First-principles data

DFT-PBEsol gives ordered Ge0.25Si0.75 (space group #156) ((0001) in-plane biaxial strain of -2%) a second-order elastic constant C33 of 215.7 GPa, a second-order elastic constant C44 of 45.67 GPa, an E_strained − E_unstrained of 11.49 meV atom⁻¹, an avg. in-plane stress (+ = tension) of -4.599 GPa, a Poisson's ratio (Voigt–Reuss–Hill average) of 0.249 and a longitudinal sound velocity vl (polycrystalline) of 7.424 km/s.
In experiments on ZnSe (F-43m), the Poisson's ratio is 0.29, the longitudinal speed of sound is 4.27 km/s (298 K), the transverse speed of sound is 2.46 km/s and the Debye temperature is 273 K. DFT-PBEsol gives wurtzite ZnSe (space group #186) a second-order elastic constant C33 of 124.3 GPa, a second-order elastic constant C44 of 23.31 GPa, a Poisson's ratio (Voigt–Reuss–Hill average) of 0.312, a longitudinal sound velocity vl (polycrystalline) of 4.389 km/s, a speed of sound (shear waves, polycrystal) of 2.293 km/s and a Debye temperature from elastic wave velocities of 270.8 K.
Measurements on unstrained AlN (P63mc) find a Poisson's ratio of 0.237 (isotropic average of measured elastic constants) and a longitudinal speed of sound of 10.72 km/s (ceramic, hot pressed, 1% porosity). Measurements on unstrained AlN (hexagonal, P63mc) find a C33 of 395 GPa (single crystal, 298 K). Measurements on unstrained AlN (wurtzite, P63mc) find a C44 of 120 GPa (300 K). DFT-PBEsol predicts that w-AlN ((0001) in-plane biaxial strain of +0.5%) has a second-order elastic constant C33 of 342.8 GPa, a second-order elastic constant C44 of 112.7 GPa, an E_strained − E_unstrained of 0.705 meV atom⁻¹, an avg. in-plane stress (+ = tension) of 2.215 GPa, a Poisson's ratio (Voigt–Reuss–Hill average) of 0.248 and a longitudinal sound velocity vl (polycrystalline) of 10.48 km/s.
DFT-PBEsol gives ordered W0.5Mo2.5Pt (space group #115) a second-order elastic constant C33 of 547.7 GPa, a second-order elastic constant C44 of 61.37 GPa, a Poisson's ratio (Voigt–Reuss–Hill average) of 0.349, a longitudinal sound velocity vl (polycrystalline) of 5.465 km/s, a speed of sound (shear waves, polycrystal) of 2.632 km/s and a Debye temperature from elastic wave velocities of 355.1 K.
DFT-PBEsol gives ordered Mg0.5Zn0.5Se (space group #166) a second-order elastic constant C33 of 132.8 GPa, a second-order elastic constant C44 of 32.42 GPa, a Poisson's ratio (Voigt–Reuss–Hill average) of 0.296, a longitudinal sound velocity vl (polycrystalline) of 4.719 km/s, a speed of sound (shear waves, polycrystal) of 2.540 km/s and a Debye temperature from elastic wave velocities of 314.7 K.
DFT-PBEsol gives Cd2HgS2Se (space group #119) a second-order elastic constant C33 of 69.08 GPa, a second-order elastic constant C44 of 23.64 GPa, a Poisson's ratio (Voigt–Reuss–Hill average) of 0.372, a longitudinal sound velocity vl (polycrystalline) of 3.632 km/s, a speed of sound (shear waves, polycrystal) of 1.640 km/s and a Debye temperature from elastic wave velocities of 185.4 K.
In experiments on ZnSiAs2 (I-42d), the Debye temperature is 346.6 K (calorimetric, T to 0 K, heat capacity). DFT-PBEsol predicts that chalcopyrite ZnSiAs2 (space group I-42d) has a second-order elastic constant C33 of 113.2 GPa, a second-order elastic constant C44 of 57.92 GPa, a Poisson's ratio (Voigt–Reuss–Hill average) of 0.254, a longitudinal sound velocity vl (polycrystalline) of 5.333 km/s, a speed of sound (shear waves, polycrystal) of 3.062 km/s and a Debye temperature from elastic wave velocities of 364.8 K.
DFT-PBEsol predicts that CdMgSe2 (space group P3m1) has a second-order elastic constant C33 of 75.72 GPa, a second-order elastic constant C44 of 12.63 GPa, a Poisson's ratio (Voigt–Reuss–Hill average) of 0.368, a longitudinal sound velocity vl (polycrystalline) of 3.916 km/s, a speed of sound (shear waves, polycrystal) of 1.791 km/s and a Debye temperature from elastic wave velocities of 199.8 K.
DFT (r2SCAN) predicts that V2TaNbC4 (space group P4/mmm) has a second-order elastic constant C33 of 670.4 GPa, a second-order elastic constant C44 of 187.9 GPa, a Poisson's ratio (Voigt–Reuss–Hill average) of 0.220, a longitudinal sound velocity vl (polycrystalline) of 8.367 km/s, a speed of sound (shear waves, polycrystal) of 5.013 km/s and a Debye temperature from elastic wave velocities of 761.5 K.
DFT (LDA) predicts that tetragonal BaO2 (space group I4/mmm) has a second-order elastic constant C33 of 187.8 GPa, a second-order elastic constant C44 of 31.41 GPa, a Poisson's ratio (Voigt–Reuss–Hill average) of 0.292, a longitudinal sound velocity vl (polycrystalline) of 5.008 km/s, a speed of sound (shear waves, polycrystal) of 2.715 km/s and a Debye temperature from elastic wave velocities of 360.2 K.
Experiment gives BaFCl (P4/nmm) a C33 of 65.6 GPa (sound velocities) and a C44 of 20.4 GPa (sound velocities). DFT-PBEsol gives matlockite-type BaFCl a second-order elastic constant C33 of 67.47 GPa, a second-order elastic constant C44 of 20.12 GPa, a Poisson's ratio (Voigt–Reuss–Hill average) of 0.314, a longitudinal sound velocity vl (polycrystalline) of 4.007 km/s, a speed of sound (shear waves, polycrystal) of 2.088 km/s and a Debye temperature from elastic wave velocities of 245.5 K.
DFT (r2SCAN) gives ZrRuPtSi2 (space group #119) a second-order elastic constant C33 of 367.9 GPa, a second-order elastic constant C44 of 82.82 GPa, a Drude ħω_p (rms average over x, y and z) of 4.960 eV, a free-carrier plasma energy in the ab plane of 4.328 eV, a c-axis Drude plasma frequency of 6.028 eV and a (ρλ)_avg over directions of 13.40 10⁻¹⁶ Ω m².
DFT-PBEsol gives Pb3CdTe4 (space group R-3m) a second-order elastic constant C33 of 65.40 GPa, a second-order elastic constant C44 of 24.40 GPa, a Poisson's ratio (Voigt–Reuss–Hill average) of 0.321, a longitudinal sound velocity vl (polycrystalline) of 3.003 km/s, a speed of sound (shear waves, polycrystal) of 1.541 km/s and a Debye temperature from elastic wave velocities of 162.4 K.
Measurements on BeO (P63mc) find a C33 of 490 GPa (from X-ray data), a C44 of 147.7 GPa (bromellite, single crystal), a Poisson's ratio of 0.25 (ceramic, typical value), a longitudinal speed of sound of 12.16 km/s (298 K), a transverse speed of sound of 7.279 km/s (wurtzite, 298 K, Hill average of single-crystal elastic constants, ultrasonic pulse) and a Debye temperature of 1173 K (approximate). DFT-PBEsol predicts that wurtzite BeO (space group #186) has a second-order elastic constant C33 of 476.3 GPa, a second-order elastic constant C44 of 137.0 GPa, a Poisson's ratio (Voigt–Reuss–Hill average) of 0.215, a longitudinal sound velocity vl (polycrystalline) of 11.86 km/s, a speed of sound (shear waves, polycrystal) of 7.146 km/s and a Debye temperature from elastic wave velocities of 1237 K.
DFT-PBEsol gives BaCu2Se2 (space group I4/mmm) a second-order elastic constant C33 of 103.4 GPa, a second-order elastic constant C44 of 18.20 GPa, a Poisson's ratio (Voigt–Reuss–Hill average) of 0.332, a longitudinal sound velocity vl (polycrystalline) of 3.802 km/s, a speed of sound (shear waves, polycrystal) of 1.906 km/s and a Debye temperature from elastic wave velocities of 232.2 K.
DFT-PBEsol predicts that Zn2SeTe (space group P-4m2) (-2.4% biaxial strain in the (001) plane) has a second-order elastic constant C33 of 91.42 GPa, a second-order elastic constant C44 of 33.91 GPa, an E_strained − E_unstrained of 7.594 meV atom⁻¹, an avg. in-plane stress (+ = tension) of -1.841 GPa, a Poisson's ratio (Voigt–Reuss–Hill average) of 0.322 and a longitudinal sound velocity vl (polycrystalline) of 4.134 km/s.
DFT-PBEsol gives Al2AsSb (space group P-4m2) (+1% biaxial strain in the (001) plane) a second-order elastic constant C33 of 86.20 GPa, a second-order elastic constant C44 of 42.79 GPa, an E_strained − E_unstrained of 1.452 meV atom⁻¹, an avg. in-plane stress (+ = tension) of 0.895 GPa, a Poisson's ratio (Voigt–Reuss–Hill average) of 0.262 and a longitudinal sound velocity vl (polycrystalline) of 5.101 km/s.
DFT-PBEsol predicts that CuAlSe2 (space group #166) has a second-order elastic constant C33 of 251.9 GPa, a second-order elastic constant C44 of 3.46 GPa and a Poisson's ratio (Voigt–Reuss–Hill average) of 0.379.
DFT-PBEsol predicts that GaAl2N3 (space group #119) has a second-order elastic constant C33 of 277.1 GPa, a second-order elastic constant C44 of 168.6 GPa, a Poisson's ratio (Voigt–Reuss–Hill average) of 0.258, an empirical Vickers hardness estimate of 17.26 GPa, a longitudinal sound velocity vl (polycrystalline) of 9.067 km/s and a speed of sound (shear waves, polycrystal) of 5.182 km/s.
DFT-PBEsol gives BaZn2Si2 (space group #139) a second-order elastic constant C33 of 124.8 GPa, a second-order elastic constant C44 of 66.82 GPa, a Poisson's ratio (Voigt–Reuss–Hill average) of 0.205, a longitudinal sound velocity vl (polycrystalline) of 5.077 km/s, a speed of sound (shear waves, polycrystal) of 3.094 km/s and a Debye temperature from elastic wave velocities of 376.4 K.
DFT (r2SCAN) gives TaVWC2 (space group #160) a second-order elastic constant C33 of 491.8 GPa, a second-order elastic constant C44 of 161.2 GPa, a Drude ħω_p (rms average over x, y and z) of 5.684 eV, a free-carrier plasma energy in the ab plane of 5.162 eV, a c-axis Drude plasma frequency of 6.605 eV and a (ρλ)_avg over directions of 7.906 10⁻¹⁶ Ω m².
DFT (r2SCAN) predicts that NbTa2CN2 (space group #187) has a second-order elastic constant C33 of 836.9 GPa, a second-order elastic constant C44 of 186.8 GPa, a Poisson's ratio (Voigt–Reuss–Hill average) of 0.230, a longitudinal sound velocity vl (polycrystalline) of 7.045 km/s, a speed of sound (shear waves, polycrystal) of 4.175 km/s and a Debye temperature from elastic wave velocities of 618.8 K.
DFT-PBEsol gives ordered ZnS0.5Se0.5 (space group #115) a second-order elastic constant C33 of 97.94 GPa, a second-order elastic constant C44 of 43.08 GPa, a Poisson's ratio (Voigt–Reuss–Hill average) of 0.311, a longitudinal sound velocity vl (polycrystalline) of 4.850 km/s, a speed of sound (shear waves, polycrystal) of 2.541 km/s and a Debye temperature from elastic wave velocities of 308.2 K.
DFT-PBEsol gives In3STe2 (space group #164) a second-order elastic constant C33 of 60.77 GPa, a second-order elastic constant C44 of 15.89 GPa, a Poisson's ratio (Voigt–Reuss–Hill average) of 0.378, a longitudinal sound velocity vl (polycrystalline) of 3.240 km/s, a speed of sound (shear waves, polycrystal) of 1.434 km/s and a Debye temperature from elastic wave velocities of 161.3 K.
DFT-PBEsol gives Ta3TiC4 (space group #123) a second-order elastic constant C33 of 697.5 GPa, a second-order elastic constant C44 of 183.1 GPa, a Poisson's ratio (Voigt–Reuss–Hill average) of 0.219, a longitudinal sound velocity vl (polycrystalline) of 7.117 km/s, a speed of sound (shear waves, polycrystal) of 4.268 km/s and a Debye temperature from elastic wave velocities of 637.2 K.
DFT-PBEsol gives MoSi2C3 (space group P3m1) a second-order elastic constant C33 of 474.5 GPa, a second-order elastic constant C44 of 96.13 GPa, a Drude ħω_p (rms average over x, y and z) of 2.527 eV, a free-carrier plasma energy in the ab plane of 2.942 eV, a c-axis Drude plasma frequency of 1.360 eV and a (ρλ)_avg over directions of 27.97 10⁻¹⁶ Ω m².
DFT-PBEsol predicts that ordered In0.5Ga0.25Al0.25As (space group #111) has a second-order elastic constant C33 of 91.92 GPa, a second-order elastic constant C44 of 42.30 GPa, a Poisson's ratio (Voigt–Reuss–Hill average) of 0.279, an empirical Vickers hardness estimate of 4.918 GPa, a longitudinal sound velocity vl (polycrystalline) of 4.553 km/s and a speed of sound (shear waves, polycrystal) of 2.522 km/s.
DFT (LDA) gives BaMg2Sb2 (space group #164) a second-order elastic constant C33 of 73.60 GPa, a second-order elastic constant C44 of 31.40 GPa, a Poisson's ratio (Voigt–Reuss–Hill average) of 0.234, a longitudinal sound velocity vl (polycrystalline) of 4.131 km/s, a speed of sound (shear waves, polycrystal) of 2.433 km/s and a Debye temperature from elastic wave velocities of 256.6 K.
DFT-PBEsol predicts that CaCN2 (space group #166) ((0001) in-plane biaxial strain of -0.75%) has a second-order elastic constant C33 of 221.9 GPa, a second-order elastic constant C44 of 6.20 GPa, an E_strained − E_unstrained of 0.676 meV atom⁻¹, an avg. in-plane stress (+ = tension) of -0.851 GPa and a Poisson's ratio (Voigt–Reuss–Hill average) of 0.386.
In experiments on CaSiO3 (wollastonite, P-1), the longitudinal speed of sound is 7.48 km/s, the transverse speed of sound is 4.26 km/s and the Debye temperature is 594 K (from elastic constants). DFT-PBEsol gives CaSiO3 (space group #167) a second-order elastic constant C33 of 84.11 GPa, a second-order elastic constant C44 of 33.96 GPa, a Poisson's ratio (Voigt–Reuss–Hill average) of 0.302, a longitudinal sound velocity vl (polycrystalline) of 6.597 km/s, a speed of sound (shear waves, polycrystal) of 3.511 km/s and a Debye temperature from elastic wave velocities of 489.6 K.
PW91 gives InAlO3 (space group #160) a second-order elastic constant C33 of 303.5 GPa, a second-order elastic constant C44 of 101.4 GPa, a Poisson's ratio (Voigt–Reuss–Hill average) of 0.291, a longitudinal sound velocity vl (polycrystalline) of 7.255 km/s, a speed of sound (shear waves, polycrystal) of 3.938 km/s and a Debye temperature from elastic wave velocities of 581.6 K.
DFT-PBEsol gives Au2InSn (space group #187) a second-order elastic constant C33 of 155.8 GPa, a second-order elastic constant C44 of 39.03 GPa, a Drude ħω_p (rms average over x, y and z) of 6.740 eV, a free-carrier plasma energy in the ab plane of 7.103 eV, a (ρλ)_avg over directions of 12.33 10⁻¹⁶ Ω m² and a bulk resistivity × MFP, basal plane of 11.50 10⁻¹⁶ Ω m².